| Crystal | Symmetry | Theory | Result | experimental value |
|---|---|---|---|---|
| cubic Li2CaAmH6 | Fm-3m | DFT-r2SCAN | theoretical band gap 0.00 eV | - |
| tetragonal Cm2Ti2O5S2 | I4/mmm | r²SCAN+rVV10 | E_form -3.15 eV atom⁻¹ | - |
| KAs2BrCl6 | Ima2 | an optimally tuned hybrid (PBE-based) | tuned fraction of short-range exact exchange 38.9 %; spread Ω of the Wannier function used in the optimal tuning 4.36 Å² | - |
| alpha-MnSe | Fm-3m | DFT-HSE06 | theoretical minimum direct energy gap 3.04 eV; ρ_calc 5.47 g/cm3 | density 5.55 g/cm³ (288 K); MnSe (F-43m): band gap 3.4 eV (film) |